Computed values

formula	space group	case	measured	method	remark	result
akimotoite (MgSiO3)	R-3	+3% biaxial strain in the (0001) plane	-	rigid-ion Morse (force field)	-	lowest optical phonon at the zone centre (negative if imaginary) 175.8 cm⁻¹
B6N5As	Amm2	-	-	r²SCAN+rVV10	doubtful	density of states within about 0.4 eV of the Fermi level 0.083 states/eV per atom
orthorhombic Nb2O5	Pbam, no. 55	-	Nb2O5 (phase not stated): formation enthalpy -1905 kJ/mol (298 K)	GGA-PBEsol	-	formation energy -2.63 eV per atom
trigonal ZnCdMgO3	P3m1, no. 156	-	-	SevenNet-0 (machine-learned potential)	-	bulk modulus 158 GPa
cubic SnTiPbSrS6	F-43m, no. 216	-	-	MACE-MPA-0 (machine-learned potential)	-	lowest optical phonon at the zone centre (negative if imaginary) -148.5 cm⁻¹
tetragonal B3P2As	I-4m2, no. 119	-0.5% uniaxial strain along [100]	-	GGA-PBEsol	doubtful	electron effective mass 0.32 electron masses
trigonal NbTaCN	P3m1, no. 156	-	-	PET-OMat-S (machine-learned potential)	without LO-TO splitting	highest zone-center phonon 610 cm⁻¹
rhombohedral Pd4Y3	R-3, no. 148	at 1 GPa	-	PET-OMAD-S (machine-learned potential)	-	volume 19.7 Å³ per atom
orthorhombic Zn2CdCaO4	Amm2, no. 38	-	-	GGA-PBEsol	-	electron effective mass 0.20 electron masses
InGaAl2O6	R3	-0.8% biaxial strain in the (0001) plane	-	GGA-PBE	-	energy relative to the unstrained cell 2.009 meV/atom; mean in-plane stress, positive in tension -3.666 GPa
orthorhombic Al5P2As2Sb	Imm2, no. 44	-	-	r²SCAN	-	formation energy -0.56 eV per atom
ordered Sn0.5Ge0.5Se2	-	2D slab, +2.4% biaxial strain in its plane	-	HSEsol	-	computed band gap 0.95 eV
orthorhombic Ni3Co	Cmmm, no. 65	-2% biaxial strain in the (001) plane	-	GGA-PBEsol	-	computed band gap 0.00 eV
orthorhombic MnSO4	Cmcm, no. 63	-	volume 12.09 Å³/atom (diffraction)	MACE-MPA-0 (machine-learned potential)	-	volume 12.9 Å³ per atom
PtSeTe	-	sheet, +0.5% biaxial strain in its plane	-	PBE+D3(BJ)	-	density of states within about 0.2 eV of the Fermi level 0.307 states/eV per atom; energy relative to the unstrained cell 0.565 meV/atom; mean in-plane stress, positive in tension 1.251 N/m
tetragonal NiPt2Fe	P4/mmm, no. 123	-	-	LAK	-	magnetic moment 1.31 μB per atom
ZrS2	-	2D slab	-	HSE	-	electron affinity 5.03 eV
cubic Al2Mo	Fm-3m, no. 225	-	-	r²SCAN	doubtful	volume 18.8 Å³ per atom
monoclinic WHfO5	Pm, no. 6	-	-	GGA-PBEsol	-	hole mass (harmonic mean over directions) 2.154 m_e
rhombohedral Pb3Sn2Si3	R3m, no. 160	-	-	SCAN	-	computed band gap 0.00 eV
ZrTaNb4N6	P3m1	-	-	PW91	-	density of states within about 0.4 eV of the Fermi level 0.450 states/eV per atom
TiPb2S6	P-3m1	-	-	B3LYP	doubtful: the step to a band edge, which was taken from another method's bands, may not hold here	computed smallest direct gap 1.448 eV
monoclinic Ga3Sc2Y3N8	Cm, no. 8	-	-	r²SCAN	-	formation energy -1.35 eV per atom
MgCu2-type W2Zr	-	-1.2% biaxial strain in the (001) plane	unstrained W2Zr (Fd-3m): band gap 0 eV (a metal, no gap)	PW91+SOC	-	computed band gap 0.00 eV
monoclinic BiSbTe3	Cm, no. 8	-	-	LDA	-	volume 31.8 Å³ per atom
monoclinic SnGa4O8	C2/m, no. 12	+3% biaxial strain in the (100) plane	-	GFN1-xTB (tight binding)	-	energy relative to the unstrained cell 14.67 meV/atom; mean in-plane stress, positive in tension 6.574 GPa
hexagonal PdNi	P6_3/mmc, no. 194	-	-	MACE-MPA-0 (machine-learned potential)	-	bulk modulus 172 GPa
hexagonal InZr2B	P6_3/mmc, no. 194	+4.5% shear strain between [11-20] and [1-100]	-	r²SCAN	-	density of states within about 0.2 eV of the Fermi level 0.590 states/eV per atom; energy relative to the unstrained cell 8.508 meV/atom; shear stress 2.998 GPa
trigonal Mn2Cd4S3Se3	P3m1, no. 156	-	-	PBEsol+U	-	hole mass (harmonic mean over directions) 0.328 m_e; largest spin moment on one atom 4.576 μB
monoclinic Mn3Ag2Na4O6	C2/c, no. 15	-	-	PBE+U	-	volume 14.9 Å³ per atom
Hf3Zr2N5	I4/mmm	-	-	MACE-MPA-0 (machine-learned potential)	-	formation energy -1.79 eV per atom
rhombohedral ZnHgSeTe	R3m, no. 160	-3% uniaxial strain along [0001], other dimensions held	-	GGA-PBE	-	energy relative to the unstrained cell 6.956 meV/atom; uniaxial stress, positive in tension -2.459 GPa